DFT results

With r²SCAN, we obtain for ordered Si0.5Ge0.5 (P-6m2) a mass density of 3.924 g/cm^3, an average nearest-neighbour interatomic distance of 2.389 Å, an a-axis length of 3.913 Å, a c of 12.85 Å and a ⟨d_NN⟩ (Si site, 4-fold coordination) of 2.394 Å.
Calculations on the Zr-Au-Al compound ZrAuAl5 (P4/mmm) with r²SCAN yield a mass density of 5.663 g/cm^3, an average nearest-neighbour interatomic distance of 2.686 Å, an a-axis length of 4.139 Å, a c of 7.242 Å and a ⟨d_NN⟩ (Au site, 8-fold coordination) of 2.593 Å.
Calculations on Mg3Zn2Se2Te3 (Imm2) with r²SCAN yield a mass density of 4.284 g/cm^3, an average nearest-neighbour interatomic distance of 2.634 Å, an a-axis length of 4.321 Å, a unit-cell parameter b of 4.340 Å and a ⟨d_NN⟩ (Mg site, 4-fold coordination) of 2.736 Å.
Calculations on the Sr-Al-Pt-Ga compound SrAlPt2Ga4 (Amm2) with r²SCAN yield a mass density of 8.813 g/cm^3, an average nearest-neighbour interatomic distance of 2.616 Å, an a-axis length of 7.234 Å, a unit-cell parameter b of 4.214 Å, a c of 9.687 Å and a ⟨d_NN⟩ (Al site, 13-fold coordination) of 3.080 Å.
As measured, Mn3Si (Fm-3m) has a density of 6.71 g/cm³ (low temperature form, pycnometry) and a = 5.72 Å (D0_3). Calculations on Heusler-type Mn3Si with r²SCAN yield a mass density of 7.415 g/cm^3, an average nearest-neighbour interatomic distance of 2.412 Å, an a-axis length of 5.570 Å and a ⟨d_NN⟩ (Mn site, 8-fold coordination) of 2.412 Å.
With r²SCAN, we obtain for cubic Mn2FeGa (-2% isotropic strain within the (001) plane) a mass density of 7.873 g/cm^3, an average nearest-neighbour interatomic distance of 2.528 Å, a minimum distance from Mn to its nearest neighbors of 2.528 Å, a maximum first-shell bond length around manganese of 2.528 Å and a strain component in the direction normal to (001) of 3.612 %.
Calculations on TiCo4Ge3 (I4/mmm) with GGA-PBEsol yield a mass density of 8.742 g/cm^3, an average nearest-neighbour interatomic distance of 2.461 Å, an a-axis length of 4.079 Å, a c of 11.45 Å and a ⟨d_NN⟩ (Ge site, 8-fold coordination) of 2.488 Å.
With r²SCAN, we obtain for SnMgSSe (P-4m2) a mass density of 3.543 g/cm^3, an average nearest-neighbour interatomic distance of 2.604 Å, an a-axis length of 4.292 Å, a c of 12.93 Å and a ⟨d_NN⟩ (Sn site, 4-fold coordination) of 2.851 Å.
With r²SCAN, we obtain for ordered TiSnTe0.5S1.5Se2 (P1) a mass density of 3.987 g/cm^3, an average nearest-neighbour interatomic distance of 2.370 Å, an a-axis length of 6.643 Å, a unit-cell parameter b of 6.758 Å, a c of 8.325 Å and an average distance from S to its 2 nearest neighbors of 2.351 Å.
Calculations on perovskite Ti3AlC (+1.2% isotropic strain within the (001) plane) with r²SCAN yield a mass density of 4.113 g/cm^3, an average nearest-neighbour interatomic distance of 2.264 Å, a minimum distance from C to its nearest neighbors of 2.073 Å, a maximum first-shell bond length around carbon of 2.109 Å and a strain component in the direction normal to (001) of -0.513 %.
With r²SCAN, we obtain for Lu2C (P-3m1) a mass density of 9.651 g/cm^3, an average nearest-neighbour interatomic distance of 2.398 Å, an a-axis length of 3.479 Å, a c of 5.943 Å and a ⟨d_NN⟩ (Lu site, 3-fold coordination) of 2.398 Å.
Calculations on the Ca-Ag-Au-Ga compound Ca2Ag3Au3Ga4 (Imm2) with r²SCAN yield a mass density of 9.044 g/cm^3, an average nearest-neighbour interatomic distance of 2.747 Å, an a-axis length of 5.330 Å, a unit-cell parameter b of 8.921 Å, a c of 9.836 Å and an average distance from Ag to its 8 nearest neighbors of 2.815 Å.
Calculations on lanthanum iridium telluride (La2IrTe) (R-3m) with r²SCAN yield a mass density of 8.172 g/cm^3, an average nearest-neighbour interatomic distance of 3.038 Å, an a-axis length of 4.301 Å, a c of 22.74 Å and a ⟨d_NN⟩ (Ir site, 6-fold coordination) of 2.942 Å.
With r²SCAN, we obtain for ordered ScSe0.75S0.25 (Pm-3m) a mass density of 4.724 g/cm^3, an average nearest-neighbour interatomic distance of 2.702 Å, an a-axis length of 5.403 Å and a ⟨d_NN⟩ (Sc site, 6-fold coordination) of 2.702 Å.
Calculations on the Sc-Ru-Tl compound Sc3Ru2Tl (P4/mmm) with r²SCAN yield a mass density of 8.118 g/cm^3, an average nearest-neighbour interatomic distance of 2.812 Å, an a-axis length of 3.281 Å, a c of 10.29 Å and a ⟨d_NN⟩ (Tl site, 14-fold coordination) of 3.226 Å.
Calculations on the Ti-V compound TiV3 (P4/mmm) with GGA-PBEsol yield a mass density of 6.061 g/cm^3, an average nearest-neighbour interatomic distance of 2.614 Å, an a-axis length of 4.274 Å, a c of 3.010 Å and a ⟨d_NN⟩ (V site, 8-fold coordination) of 2.614 Å.
Calculations on calcium magnesium bismuth iodide (CaMgBiI) (R-3m) with HSE06+D3 yield a mass density of 4.794 g/cm^3, an average nearest-neighbour interatomic distance of 3.024 Å, an a-axis length of 4.671 Å, a c of 44.02 Å and a ⟨d_NN⟩ (Bi site, 7-fold coordination) of 3.069 Å.
Calculations on calcium tin selenide (CaSnSe2) (R-3m) with r²SCAN yield a mass density of 4.825 g/cm^3, an average nearest-neighbour interatomic distance of 2.994 Å, an a-axis length of 4.239 Å, a c of 21.01 Å and a ⟨d_NN⟩ (Ca site, 6-fold coordination) of 2.979 Å.
Calculations on Rb2TlAsO4 (Imm2) with r²SCAN yield a mass density of 5.269 g/cm^3, an average nearest-neighbour interatomic distance of 2.055 Å, an a-axis length of 5.988 Å, a unit-cell parameter b of 8.464 Å, a c of 6.396 Å and a ⟨d_NN⟩ (As site, 4-fold coordination) of 1.699 Å.
Calculations on the Co-Ru-Au compound CoRuAu2 (I-4m2) with r²SCAN yield a mass density of 15.01 g/cm^3, an average nearest-neighbour interatomic distance of 2.762 Å, an a-axis length of 4.023 Å, a c of 7.571 Å and a ⟨d_NN⟩ (Co site, 12-fold coordination) of 2.790 Å.
Calculations on HfZrCTe (P-6m2) with r²SCAN yield a mass density of 9.493 g/cm^3, an average nearest-neighbour interatomic distance of 2.496 Å, an a-axis length of 3.541 Å, a c of 13.18 Å and a ⟨d_NN⟩ (Te site, 6-fold coordination) of 2.956 Å.
With HSE, we obtain for Cs2KAlCl6 (Fm-3m) a mass density of 2.934 g/cm^3, an average nearest-neighbour interatomic distance of 2.698 Å, an a-axis length of 10.72 Å and a ⟨d_NN⟩ (Al site, 6-fold coordination) of 2.334 Å.
With r²SCAN, we obtain for AcInTe2 (P21/m) a mass density of 7.222 g/cm^3, an average nearest-neighbour interatomic distance of 3.125 Å, an a-axis length of 6.603 Å, a unit-cell parameter b of 4.834 Å, a c of 9.160 Å and a ∠(a, c) of the conventional cell of 110.1 degrees.
Calculations on yttrium lanthanum silicide (YLaSi2) (Pmc21) with r²SCAN yield a mass density of 4.933 g/cm^3, an average nearest-neighbour interatomic distance of 2.777 Å, an a-axis length of 3.931 Å, a unit-cell parameter b of 5.913 Å, a c of 8.225 Å and a ⟨d_NN⟩ (Y site, 7-fold coordination) of 3.111 Å.
As measured, AlF3 (R-3c) has a density of 3.18 g/cm³ and a = 4.931, c = 12.446 Å (diffraction). With r²SCAN, we obtain for rhombohedral AlF3 a mass density of 3.260 g/cm^3, an average nearest-neighbour interatomic distance of 1.801 Å, an a-axis length of 4.874 Å, a c of 12.48 Å and an average distance from Al to its 6 nearest neighbors of 1.801 Å.
Calculations on titanium niobium carbide (TiNb3C4) (Pm-3m) with r²SCAN yield a mass density of 7.071 g/cm^3, an average nearest-neighbour interatomic distance of 2.224 Å, an a-axis length of 4.448 Å and a ⟨d_NN⟩ (Ti site, 6-fold coordination) of 2.224 Å.
When Cr3B4 (Immm) is measured, the density is 5.76 g/cm³ (theoretical density) and a = 2.952, b = 2.986, c = 13.02 Å (diffraction, on the paper's own axes). Calculations on chromium boride (Cr3B4) (Immm) with r²SCAN yield a mass density of 6.023 g/cm^3, an average nearest-neighbour interatomic distance of 1.916 Å, an a-axis length of 2.897 Å, a unit-cell parameter b of 2.925 Å, a c of 12.97 Å and an average distance from the Cr site to the atoms in its nearest-neighbour shell of 2.202 Å.
With r²SCAN, we obtain for ordered BeCd0.5Zn0.5TeSe (Pmm2) a mass density of 5.260 g/cm^3, an average nearest-neighbour interatomic distance of 2.416 Å, an a-axis length of 4.069 Å, a unit-cell parameter b of 8.070 Å, a c of 5.855 Å and a ⟨d_NN⟩ (Be site, 4-fold coordination) of 2.393 Å.
Calculations on Mg3Hg3Se5Te (P3m1) with r²SCAN yield a mass density of 5.728 g/cm^3, an average nearest-neighbour interatomic distance of 2.633 Å, an a-axis length of 4.347 Å, a c of 21.21 Å and a ⟨d_NN⟩ (Mg site, 4-fold coordination) of 2.625 Å.
With r²SCAN, we obtain for CaPb4Se3S2 (Cm) a mass density of 6.993 g/cm^3, an average nearest-neighbour interatomic distance of 2.942 Å, an a-axis length of 13.53 Å, a unit-cell parameter b of 6.065 Å, a c of 9.572 Å and a ∠(a, c) of the conventional cell of 135.0 degrees.
Calculations on MgCdO2 (C2/c) with GGA-PBEsol yield a mass density of 5.952 g/cm^3, an average nearest-neighbour interatomic distance of 2.097 Å, an a-axis length of 11.42 Å, a unit-cell parameter b of 3.069 Å, a c of 5.588 Å and a ∠(a, c) of the conventional cell of 106.0 degrees.
Calculations on strontium lead sulfide (SrPb3S4) (Pm-3m) with GGA-PBEsol yield a mass density of 6.708 g/cm^3, an average nearest-neighbour interatomic distance of 2.959 Å, an a-axis length of 5.918 Å, an average distance from Pb to its 6 nearest neighbors of 2.959 Å and an average distance from Sr to its 6 nearest neighbors of 2.959 Å.